crystal	space group	case	method	remark	result	lab value
Ho₃Cr₆NiC₂	No. 40	-	DFT (PBE)	-	formation energy per atom 0.06 eV per atom	-
Cd2SSe	R3m	-	DFT (r2SCAN)	without LO-TO splitting	top zone-centre optical mode 288 cm-1	-
ordered In₀.₇₅Sc₀.₂₅N	No. 7	-	DFT (LDA)	-	me* 0.17 mₑ	-
Ba₂RuSnO₆	No. 123	-	MACE-MPA-0 (machine-learned potential)	-	cell volume per atom 14.1 A^3/atom	-
VTaCSi	No. 160	under biaxial strain of +2.4% in the (0001) plane, other dimensions fixed	DFT (PBE)	-	D(E) averaged from about 0.2 eV below to about 0.2 eV above EF 0.889 states/eV per atom; ⟨vF⟩ 3.508 10⁵ m/s; strain energy per atom 16.91 meV per atom; average of the two in-plane principal stresses (tension taken as positive) 8.707 GPa	-
ordered Ge₀.₇₅Si₀.₂₅	No. 160	-	PET-OMat-S (machine-learned potential)	-	cell volume per atom 22.9 A^3/atom	-
Li6NBr3	Fm-3m	-	GW (G0W0 from PBE)	-	calculated band gap Eg 3.61 eV	-
double perovskite Ba2YBiO6	Fm-3m	-	PET-OMAD-S (machine-learned potential)	-	G_VRH 69.06 GPa; aggregate Young's modulus Y (VRH) 174.2 GPa; c11 244.5 GPa; c12 60.37 GPa; c44 56.88 GPa; VRH Poisson's ratio 0.262	-
Zn₄ZrP₂As₂	No. 123	ε_biax = -1% in the (001) plane	DFT (PBEsol)	-	D(E) averaged from about 0.2 eV below to about 0.2 eV above EF 0.193 states/eV per atom; strain energy per atom 2.127 meV per atom; average of the two in-plane principal stresses (tension taken as positive) -1.690 GPa	-
VW₂NbS₈	No. 25	under biaxial strain of +1.6% in the (010) plane, other dimensions fixed	r2SCAN+D3(BJ)-ATM	-	calculated band gap Eg 0.00 eV	-
ordered In₀.₇₅Ga₀.₂₅Te₀.₅Se₀.₅	No. 156	uniaxial strain ∥ [11̄00]: +0.5%	PBE+D3(BJ)	-	calculated band gap Eg 0.15 eV	-
wurtzite InP	P63mc	-	SevenNet-0 (machine-learned potential)	-	cell volume per atom 26.3 A^3/atom	InP (F-43m): volume = 25.41 Å³/atom (diffraction)
GeO₂	No. 180	fixed TiO₂ cell	DFT (PBEsol)	-	calculated band gap Eg 1.45 eV	unstrained GeO2 (rutile, P42/mnm): band gap = 4.68 eV
Zr₃MnNi₂Ge₆	No. 71	-	DFT (PBE)	-	net spin moment 0.00 Bohr magnetons per atom	-
2H-SiC	-	under biaxial strain of +1.5% in the (101̄0) plane, other dimensions fixed	Vashishta (force field)	-	strain energy per atom 7.524 meV per atom; average of the two in-plane principal stresses (tension taken as positive) 7.512 GPa	-
calcite-type VBO₃	-	ε_biax = +1.2% in the (0001) plane	PET-OMat-S (machine-learned potential)	-	cell volume per atom 9.5 A^3/atom	unstrained VBO3 (R-3c): volume = 8.64 Å³/atom (diffraction)
MgSnO₃	No. 99	-	PBEsol+U	-	calculated band gap Eg 1.14 eV	MgSnO3 (phase not stated): optical gap = 3.38 eV (film, direct allowed, spray-deposited from 1:1 Mg:Sn solution, annealed at 500 C, Tauc plot)
C3Si	P3m1	+1.2% shear strain between [0001] and [1-100]	DFT (PBEsol)	-	strain energy per atom 0.729 meV per atom; shear stress 2.422 GPa	-
Mg₃Zn₄O₇	No. 160	43% unlike-species pairs, R3m ordering	MACE-MPA-0 (machine-learned potential)	-	formation energy per atom -2.08 eV per atom	-
ordered Mg₀.₅Zn₀.₅O	No. 156	-	DFT (PBEsol)	-	a-axis lattice constant 3.230 Å; length of lattice vector c 15.78 Å; ρ_calc 4.252 g cm⁻³; nearest-neighbor distance averaged over all atoms 1.973 Å	-
IrAg	Cmmm	-	DFT (PBEsol)	-	D(E) averaged from about 0.2 eV below to about 0.2 eV above EF 1.101 states/eV per atom; ⟨vF⟩ 3.807 10⁵ m/s	-
BiSb₃SeTe₅	-	two-dimensional (2D) nanosheet	PET-OMAD-S (machine-learned potential)	-	min. optical phonon freq. at Γ (imag. as negative) 28.82 cm-1	-
ordered Sn₀.₂₅Ge₀.₃₇₅Si₀.₃₇₅	No. 156	at a pressure of 4 GPa	DFT (PBEsol)	-	min. optical phonon freq. at Γ (imag. as negative) 31.48 cm-1	-
wurtzite ZnSe	No. 186	-	DFT (PBE)	without LO-TO splitting	top zone-centre optical mode 203 cm-1	ZnSe (zincblende, F-43m): highest zone-centre phonon = 207 cm⁻¹ (Raman scattering)